Simulation summary

formula, symmetry, case, method, remark, result, lab value
CdSe, R3m, -2% uniaxial strain along [1-100], DFT (PBEsol), -, volume 28.0 Å³ per atom, unstrained CdSe (P63mc): volume 28.05 Å³/atom (diffraction)
Ca3Al4Zn2, "P-62m, no. 189", -, PBEsol+SOC, doubtful, density of states within about 0.2 eV of the Fermi level 0.483 states/eV per atom, -
Ba3SnN, "Pm-3m, no. 221", -, vdW-DF2, -, volume 36.5 Å³ per atom, -
Ca3Cd2Cu2As4, P-3m1, "-2.25% biaxial strain in the (11-20) plane, other dimensions held", HSE06 hybrid DFT, -, "calculated smallest direct gap 1.063 eV; energy relative to the unstrained cell 10.16 meV/atom; mean in-plane stress, positive in tension -3.481 GPa", -
HfZrS2Se2, "Cm, no. 8", uniaxial strain ε = +3% along [010], PET-MAD-S 1.6+D3(BJ) (machine-learned potential), without LO-TO splitting, top optical phonon 295 cm⁻¹, -
BeZn3STe3, R3m, -, r2SCAN+SOC, -, calculated smallest direct gap 0.848 eV, -
Ba2Sr2ZnAu, "P-4m2, no. 115", -, AM05, -, density of states within about 0.4 eV of the Fermi level 1.179 states/eV per atom, -
Mo2N, "P-31m, no. 162", -, DFT (PBEsol), -, energy of formation -0.42 eV per atom, "Mo2N (phase not stated): formation enthalpy -19.5 kcal/mol (298.15 K, combustion calorimetry)"
SrZn2MgGa, "I4mm, no. 107", -, HSE06 hybrid DFT, -, density of states within about 0.2 eV of the Fermi level 0.381 states/eV per atom, -
ZrTaSeTe3, "P3m1, no. 156", "(0001) biaxial strain, ε = -0.5%", DFT-LDA, -, calculated band gap 0.00 eV, -
CrSnO2, "P6_3/mmc, no. 194", -, PET-OMat-S (machine-learned potential), without LO-TO splitting, top optical phonon 576 cm⁻¹, -
MgGa2, P6/mmm, -, PET-OMat-S (machine-learned potential), -, lowest optical phonon at the zone centre (negative if imaginary) 65.68 cm⁻¹, -
CoNi3, "R-3m, no. 166", "+2.4% (0001) biaxial strain, out-of-plane dimension fixed", EAM (force field), -, "energy relative to the unstrained cell 12.81 meV/atom; mean in-plane stress, positive in tension 7.659 GPa", -
CaMgAu2, "P4/mmm, no. 123", -, DFT (PBEsol), -, elastic Debye temperature 208.7 K, -
Ti3RuCu4, "P4/mmm, no. 123", -, MACE-MPA-0 (machine-learned potential), -, shear modulus (Hill average) 55.42 GPa; Young's modulus (Hill average) 148.4 GPa; elastic constant C11 188.9 GPa; elastic constant C12 143.6 GPa; elastic constant C13 119.3 GPa; elastic constant C33 236.8 GPa, -
K3LuBrCl5, P1, -, r2SCAN meta-GGA, -, energy of formation -2.37 eV per atom, -
Al3BP4, R3m, -, MACE-MPA-0 (machine-learned potential), -, volume 18.6 Å³ per atom, -
α-GeTe, R3m, -, HSE06 hybrid DFT, -, calculated band gap 0.75 eV, band gap 0.6 eV (distorted rock salt)
Lu2S, "P6_3mc, no. 186", -, r2SCAN meta-GGA, -, energy of formation -1.39 eV per atom, -
Mg2CuPt3Zn6, "Imm2, no. 44", -, DFT (PBEsol), -, volume 15.6 Å³ per atom, -
RhNi3Al4, "Im-3m, no. 229", -, HSE06 hybrid DFT, -, energy of formation -0.84 eV per atom, -
HfVSe2Te2, "P-6m2, no. 187", cell parameters taken from HfMoSe2Te2, rVV10, -, mean distance to the nearest neighbour 2.742 Å; mean distance from the V site to its 6 nearest neighbours 2.594 Å, -
CrRu3, "Pm-3m, no. 221", -, PET-OMat-S (machine-learned potential), -, highest zone-centre vibration of the computed cell 223.8 cm⁻¹, -
Al4GeO8, "C2/m, no. 12", -, r2SCAN+D3(BJ), -, calculated band gap 4.80 eV, -